{"formula": "2H-Se2Ta", "sg": "P6_3/mmc, #194", "xc": "rVV10", "cell volume per atom [A^3/atom]": 23.1, "measured": "volume 21.58 Å³/atom (diffraction)"}
{"formula": "ramsdellite O2Ti", "case": "+2.4% biaxial strain in the (100) plane", "xc": "r2SCAN", "cell volume per atom [A^3/atom]": 11.7, "measured": "unstrained O2Ti (Pnma): volume 11.43 Å³/atom (diffraction)"}
{"formula": "C6Si5Zr", "sg": "R3, #146", "xc": "PBEsol", "cell volume per atom [A^3/atom]": 11.1}
{"formula": "ordered In0.5Ga0.5Sb0.75As0.25", "sg": "C2, #5", "xc": "r2SCAN", "cell volume per atom [A^3/atom]": 30.2}
{"formula": "O3PbSn", "sg": "R-3, #148", "xc": "HSE06", "remark": "doubtful: it relaxed to a cell whose proportions differ from the given one's by over 8%", "cell volume per atom [A^3/atom]": 18.7, "measured": "O3PbSn (Fd-3m): volume 15.39 Å³/atom (diffraction)"}
{"formula": "Hg2Zn3STe4", "sg": "R3m", "xc": "LDA", "cell volume per atom [A^3/atom]": 28.1}
{"formula": "Cl2F4KRbTi", "sg": "Cm, #8", "xc": "SevenNet-0+D3(BJ) (machine-learned potential)", "cell volume per atom [A^3/atom]": 20.1}
{"formula": "Mn3Sn", "sg": "P4mm", "xc": "HSE06", "remark": "doubtful", "cell volume per atom [A^3/atom]": 18.4, "measured": "Mn3Sn (P63/mmc): volume 15.77 Å³/atom (diffraction)"}
{"formula": "Ru2Ni3Ag", "sg": "P4/mmm", "xc": "PET-OMat-S (machine-learned potential)", "cell volume per atom [A^3/atom]": 12.9}
{"formula": "CePdSb", "sg": "P6_3/mmc, #194", "xc": "PBEsol", "cell volume per atom [A^3/atom]": 23.3}
{"formula": "Ga4P4SZn", "sg": "R3m, #160", "xc": "MACE-MPA-0 (machine-learned potential)", "cell volume per atom [A^3/atom]": 20.8}
{"formula": "Rb2CdF4", "sg": "I4/mmm", "case": "-0.8% biaxial strain in the (001) plane", "xc": "r2SCAN", "cell volume per atom [A^3/atom]": 19.1}